Simulation summary

compound & space group & theory & cell volume per atom [Å3/atom] & observed \\
\hline
Li$_{3}$Lu$_{2}$ScTe$_{6}$ & P-31m & r²SCAN & 27.2 & - \\
A-gadolinium oxide & - & HSE06 & 14.2 & Gd2O3 (Ia-3): volume = 15.70 Å³/atom (diffraction) \\